Calculated properties

[PET-MAD (a learned potential that was trained on r2SCAN), at its own relaxed structure and not DFT's] LaB4 (space group P4/mbm): formation energy from the elements = -0.6 eV atom⁻¹
[vdW-DF2] NaClO3 (space group P213): formation energy from the elements = -0.7 eV atom⁻¹ [observed: formation enthalpy = -365.77 kJ/mol (298 K)]
[revPBE+D3] Ba2InSbSe5 (space group No. 36): formation energy from the elements = -1.2 eV atom⁻¹
[PBE] NaInSe2 (space group No. 166): formation energy from the elements = -0.8 eV atom⁻¹
[r2SCANh] WOF4 (space group No. 2): formation energy from the elements = -2.8 eV atom⁻¹ [observed: WOF4 (C2/m): formation enthalpy = -1407 kJ/mol (298 K)]
[RPBE] orthorhombic Mo2C: formation energy from the elements = -0.1 eV atom⁻¹ [observed: formation enthalpy = -52.3 kJ/mol (orthorhombic, 298 K)]
[RPBE] Ru3Sn7 (space group No. 229): formation energy from the elements = -0.1 eV atom⁻¹
[LAK] hexagonal Ni2P: formation energy from the elements = -0.4 eV atom⁻¹ [observed: formation enthalpy = -44 kcal/mol (298 K)]
[optB88-vdW] Pd(IO3)2 (space group No. 61): formation energy from the elements = -0.4 eV atom⁻¹
[AM05] rock-salt KBr (space group No. 225): formation energy from the elements = -1.7 eV atom⁻¹ [observed: formation enthalpy = -393.9 kJ/mol (compiled standard enthalpy)]
[optB88-vdW] CrF3 (space group R-3c): formation energy from the elements = -2.8 eV atom⁻¹ [observed: formation enthalpy = -1159 kJ/mol (hexagonal, 298 K)]
[r2SCAN+rVV10] Na6Si3OS8 (space group P21/c): formation energy from the elements = -1.4 eV atom⁻¹
[BLYP] orthorhombic SrPbO3 (space group Pnma): formation energy from the elements = -1.8 eV atom⁻¹ [observed: formation enthalpy = -949.4 kJ/mol, or -1.968 eV/atom (powder, 298.15 K, isoperibol solution calorimetry in 6M HCl)]
[r2SCAN0] rutile-type MnF2: formation energy from the elements = -3.2 eV atom⁻¹ [observed: formation enthalpy = -803 kJ/mol (298 K)]
[PBE0] beryllonite (NaBePO4) (space group No. 14): formation energy from the elements = -2.6 eV atom⁻¹
[vdW-DF2] tetradymite-type Sb2Te2Se (space group No. 166): formation energy from the elements = -0.2 eV atom⁻¹
[MS2] AlB2-type LuB2: formation energy from the elements = -0.7 eV atom⁻¹
[PBE0] Gd2CuO4 (space group I4/mmm): formation energy from the elements = -2.7 eV atom⁻¹
[SCAN] bytízite (Cu3SbSe3): formation energy from the elements = -0.1 eV atom⁻¹ [observed: formation enthalpy = -164 kJ/mol, or -0.243 eV per atom (at 298 K, by electromotive force measurements)]
[LAK] Co2B (space group I4/mcm): formation energy from the elements = 0.0 eV atom⁻¹
[BEEF-vdW, with its ensemble's spread] Rh2VSn (space group No. 139): formation energy from the elements = -0.4 eV atom⁻¹
[revPBE+D3] B2 ScIr (space group No. 221): formation energy from the elements = -1.1 eV atom⁻¹ [observed: formation enthalpy = -179.4 kJ/mol (powder, direct synthesis calorimetry)]
[r2SCANh] pyrite-type SiAs2 (space group No. 205): formation energy from the elements = 0.0 eV atom⁻¹ [observed: SiAs2 (Pbam): formation enthalpy = -11.1 kJ/mol, or -0.03835 eV/atom (298 K, direct synthesis drop calorimetry)]
[PET-OMATPES (a learned potential that was trained on r2SCAN), at its own relaxed structure and not DFT's] ThSi2 (space group No. 191): formation energy from the elements = -0.6 eV atom⁻¹ [observed: formation enthalpy = -174.1 kJ/mol (hexagonal, 298 K)]
[r2SCAN] alpha-Sb2O3: formation energy from the elements = -1.4 eV atom⁻¹ [observed: formation enthalpy = -721 kJ/mol (β, cubic)]
[vdW-DF3-opt2] CoPt3 (space group No. 221): formation energy from the elements = 0.0 eV atom⁻¹
[HSEsol] ZrGeO4 (space group No. 88): formation energy from the elements = -2.8 eV atom⁻¹
[HSE06] cubic Laves phase LaPt2: formation energy from the elements = -1.2 eV atom⁻¹
[r2SCAN0] PrNi5 (space group P6/mmm): formation energy from the elements = -0.2 eV atom⁻¹ [observed: formation enthalpy = -161 kJ/mol (298 K, aluminium solution calorimetry)]
[B3LYP] olivine LiMnPO4: formation energy from the elements = -2.5 eV atom⁻¹
[HSE06] YAuGe (space group No. 186): formation energy from the elements = -0.9 eV atom⁻¹
[BLYP] C14 Laves phase NbFe2 (space group P63/mmc): formation energy from the elements = -0.1 eV atom⁻¹ [observed: formation enthalpy = -40.8 kJ/mol (C14 Laves (MgZn2 type), drop solution calorimetry)]